Calculated properties

Crystal & Space group & System & experiment & Functional & Remark & Result \\
\hline
YScAlN3 & P3m1 & +2% uniaxial strain along [0001] & - & DFT-LDA & - & ΔE vs. the undeformed cell 5.475 meV atom⁻¹; axial stress under uniaxial loading (tensile positive) 8.145 GPa \\
γ′-Ni$_{3}$Al & - & - & ordered moment = 0.075 μB (cubic Cu3Au type (L1_2), for Ni, magnetisation) & r2SCAN+rVV10 & - & N(E) within ~0.2 eV of E$_{F}$ 0.580 states/eV per atom; average electron speed at the Fermi level 3.109 10⁵ m/s; spin polarization P close to the Fermi level -63.73 %; maximum local spin moment 0.329 μ_B \\
wurtzite-kesterite Ag$_{2}$ZnSnS$_{4}$ & - & (001) biaxial strain, ε = +0.75% & - & DFT (PBEsol) & without LO-TO splitting & highest-frequency Γ mode without LO–TO splitting 340 1/cm \\
triclinic TiNbSi$_{4}$ & P$\bar{1}$ & - & - & AM05 & - & N(E) within ~0.4 eV of E$_{F}$ 0.433 states/eV per atom \\
orthorhombic Ti$_{2}$ZrC$_{3}$ & Immm & same cell size and shape as Ti$_{2}$VC$_{3}$ & - & rMS-RPBEl & - & N(E) within ~0.2 eV of E$_{F}$ 0.130 states/eV per atom \\
orthorhombic ordered Mg$_{0.75}$Zn$_{0.25}$O & Cmmm & (001) biaxial strain, ε = +3.6% & - & r2SCAN meta-GGA & - & ΔE vs. the undeformed cell 27.16 meV atom⁻¹; direction-averaged in-plane stress σ$_{ip}$ (positive for tension) 12.55 GPa \\
hexagonal W$_{2}$O$_{3}$ & P6$_{3}$/mmc & - & - & rVV10 & - & wavenumber of the lowest-lying optical phonon at the Brillouin zone centre (negative if imaginary) -373.8 1/cm \\
cubic ordered MgS$_{0.25}$Se$_{0.75}$ & Pm$\bar{3}$m & uniaxially strained by +1.6% along [110] & - & r2SCAN meta-GGA & - & volume 19.9 Å³ per atom \\
tetragonal Zr$_{2}$Pt$_{2}$GaSb & I$\bar{4}$2d & uniaxially strained by +0.8% along [110] & - & r2SCAN meta-GGA & - & mean transverse normal strain -0.237 % \\
rhombohedral Sn$_{5}$C$_{3}$ & R3m & - & - & PET-OMAD-S (machine-learned potential) & without LO-TO splitting & highest-frequency Γ mode without LO–TO splitting 1036 1/cm \\
cubic Sr$_{4}$As & Pm$\bar{3}$m & - & - & SevenNet-0 (machine-learned potential) & without LO-TO splitting & highest-frequency Γ mode without LO–TO splitting 134 1/cm \\
orthorhombic Co$_{4}$Ni & Immm & - & - & DFT-LDA & - & N(E) within ~0.2 eV of E$_{F}$ 1.189 states/eV per atom; spin polarization P close to the Fermi level -71.47 %; maximum local spin moment 1.595 μ_B \\